DFT results

Formula & Space group & System & Method & Result & observed \\
\hline
BaCaGa4 & P6/mmm, hexagonal & spin-orbit: if heavy & anisotropic Eliashberg theory in r²SCAN & anisotropic Eliashberg Tc (r2SCAN, with any spin-orbit correction) 0.7 K & - \\
Ag2PdO3 & R3c & (11-20) surface & r2SCAN meta-GGA & surface energy per unit area 0.7 J m⁻² & - \\
Nb4VC5 & I4/m & (001) surface & r2SCAN meta-GGA & surface energy per unit area 1.5 J m⁻² & - \\
diplatinum silicide (Pt2Si) & Fm-3m, cubic & - & r2SCAN meta-GGA & average volume per atom 15 Å^3/atom & Pt2Si (I4/mmm): volume 15.49 Å³/atom (diffraction) \\
hexagonal molybdenum ditelluride & - & - & r²SCAN with the gap of HSE06, with independent particles & extinction coefficient κ of the film at a wavelength of 365 nm 1.95; film n at 365 nm 3.68 & - \\
Tc2Ru2C & P63/mmc & - & r2SCAN meta-GGA & ΔEf 0.0 eV atom⁻¹ & - \\
AlHO & Cmmm & - & r2SCAN meta-GGA & bulk modulus B0 134 GPa & - \\
Zr5BSb3 & P63/mcm, hexagonal & - & phonons alone in PBEsol, at 300 K & electron λ_mfp(300 K) 10.3 nm & - \\
YBiO4 & P2/c, monoclinic & - & r2SCAN meta-GGA & average volume per atom 13 Å^3/atom & - \\
half-Heusler ScRhTe & - & carriers: electrons, per-atom: 0.05 & r2SCAN meta-GGA & r2SCAN superconducting Tc for n-type doping of 0.05 electrons/atom 0.0 K; Tc (anisotropic, r2SCAN, 0.05 e⁻/atom doping) 0.1 K; EPC constant λ at an n-type doping level of 0.05 electrons/atom (r2SCAN) 0.29; Allen-Dynes logarithmic average frequency ωln for n-type doping of 0.05 carriers per atom, calculated with r2SCAN 19.6 meV & - \\
Mg2Pd & P6222, hexagonal & (11-20) face & r2SCAN meta-GGA & electron work function 3.8 eV & - \\
LiGa2SbTe2 & I-4m2 & (001) surface & r²SCAN+rVV10 & valence band maximum below the vacuum level 3.8 eV & - \\
CuBe2BS4 & I-42m, tetragonal & temperature: 300 & Boltzmann equation in PET-MAD, on a structure that the potential relaxed and DFT didn't & average phonon thermal conductivity at 300 K from Boltzmann transport with an ML potential 18.83 W/m·K; maximum directional lattice thermal conductivity κ_lat at T = 300 K (BTE with MLIP force constants) 18.92 W/m·K; lowest principal lattice thermal conductivity (LTC) at 300 K from a phonon BTE calculation with a machine learning potential (MLP) 18.66 W/m·K; κph anisotropy ratio (max/min, 300 K, MLFF + BTE) 1.01; mean lattice contribution to the thermal conductivity at 300 K with all elements monoisotopic (Boltzmann equation, machine-learnt potential) 19.22 W/m·K; mean ratio of phonon linewidth to phonon frequency at 300 K from the Boltzmann equation with MLIP force constants 0.88 % & - \\
Nb3W & Fm-3m & (210) surface & r2SCAN meta-GGA & surface energy per unit area 2.8 J m⁻² & - \\
CaHg2Sb2 & I41/amd, tetragonal & - & r2SCAN meta-GGA & shear modulus G 11 GPa; Young's modulus of elasticity 30 GPa & - \\
GeOsS & Pmn21, orthorhombic & temperature: 300, mass of: Ge, mass: 32.0 & Boltzmann equation in r²SCAN+rVV10, with Ge's mass set to 32 & directionally averaged κL at 300 K from the r2SCAN phonon BTE with one element's mass altered 29.14 W/m·K; phonon thermal conductivity κph in the highest-κ direction at 300 K, from the Boltzmann equation with r2SCAN and a modified mass for one element 31.90 W/m·K; κ_lat along the lowest-conductivity axis (T = 300 K, BTE, r²SCAN, mass of one atomic species changed) 27.51 W/m·K; κL,max/κL,min at 300 K (r²SCAN, BTE, mass of one element modified) 1.16; κ_lat (avg., isotopically pure, 300 K, r2SCAN-BTE, mass of one element modified) 30.39 W/m·K; average frequency-normalised phonon broadening at 300 K from Boltzmann transport in r2SCAN with a modified mass for one element 0.40 % & - \\
nitrogen oxide trifluoride (NOF3) & Cc, monoclinic & (110) face & r²SCAN+rVV10 & surface energy per unit area 0.1 J m⁻² & - \\
Rb3Zn4As4Br & P4/mmm, tetragonal & - & r2SCAN meta-GGA & average volume per atom 26 Å^3/atom & - \\
calcite calcium carbonate & - & - & DD-r²SCANH & calculated bandgap energy 9.7 eV & - \\
Ru2ZnAs2 & P-4c2, tetragonal & (001) face & r2SCAN meta-GGA & electron work function 4.6 eV & - \\
Pb4Sn2TaAsO13 & Pc, monoclinic & - & Boltzmann equation in r²SCAN & relative coherence contribution to the lattice thermal conductivity at 300 K (r2SCAN) 54 %; anisotropy factor κ_lat(max)/κ_lat(min) at T = 300 K from the BTE with the r2SCAN meta-GGA 1.09; κ_lat along the lowest-conductivity axis (T = 300 K, BTE, r²SCAN) 1.16 W/m·K; r2SCAN average phonon linewidth-to-frequency ratio at 300 K 3.9 %; Tr(κL)/3 at 300 K from DFT (r2SCAN) and the Boltzmann transport equation 1.20 W/m·K & - \\
Sc11Rh4Al9 & Cmmm & - & r2SCAN meta-GGA & intrinsic resistivity at 300 K 47 micro-ohm cm & - \\
YBi3O6 & Ia-3, cubic & - & HSE06 hybrid DFT & calculated minimum direct energy gap 3.67 eV; calculated density 8.22 g/cc; formation energy with respect to competing phases 113 meV per atom & - \\
CoFe2TeSe2 & Pmmn & - & Meep, on r²SCAN with the gap of HSE06 & wire grid polarizer contrast ratio at 193 nm 51.3 dB; wire-grid transmittance T at λ = 193 nm 28 % & - \\